Simulation summary

BN (P-6m2, no. 187), 2D sheet, 4L by hybrid DFT (HSE06) => calculated band gap Eg 5.6 eV [experimental value: BN (P-6m2): optical gap 6.15 eV (nanostructure, 1 layer, 4 K, deep-UV reflectance contrast)]
GeBi2Te4 (R3m, no. 160) by DFT (r2SCAN) => calculated band gap Eg 0.4 eV [experimental value: GeBi2Te4 (R-3m): band gap 0.18 eV]
Ba2AgAuBi2 (P-6m2, no. 187), (11-20) facet, 10.0 Å slab by DFT (PBE) => calculated band gap Eg 0.3 eV
quartz (SiO2) (P3_221, no. 154), (0001) facet, 7.3 Å slab by PW91 => calculated band gap Eg 3.6 eV [experimental value: bulk SiO2 (quartz, P3121): band gap 9.0 eV (approximate)]
SiC (C2/m), (100) surface, 19.9 Å film by hybrid DFT (HSE06) => calculated band gap Eg 1.3 eV [experimental value: bulk SiC (hexagonal, P63mc): band gap 3.0 eV (300 K)]
YTeF (P4/nmm, no. 129), (100) facet, 10.1 Å slab by DFT (PBE) => calculated band gap Eg 1.0 eV
InGa2As3 (I-4m2, no. 119) by RPBE (remark: doubtful: so small a gap may close between the k-points) => calculated band gap Eg 0.0 eV
InI (Cmcm, no. 63), (001) facet, 11.7 Å slab by HSE06@PBE => calculated band gap Eg 2.3 eV
CdZnAl4O8 (F-43m, no. 216) by DFT (LDA) => calculated band gap Eg 3.2 eV
Rh2O3 (R-3c, no. 167) by HSE06@PBE => calculated band gap Eg 2.1 eV [experimental value: band gap 1.4 eV (I)]
anatase-type ZrO2, (001) facet, 13.3 Å slab by HSE06@PBE => calculated band gap Eg 5.1 eV [experimental value: bulk ZrO2 (P21/c): band gap 5.5 eV]
ordered W0.5Mo0.5O3 (Pmn2_1, no. 31), 2D sheet, 2L by HSE06@PBE => calculated band gap Eg 2.8 eV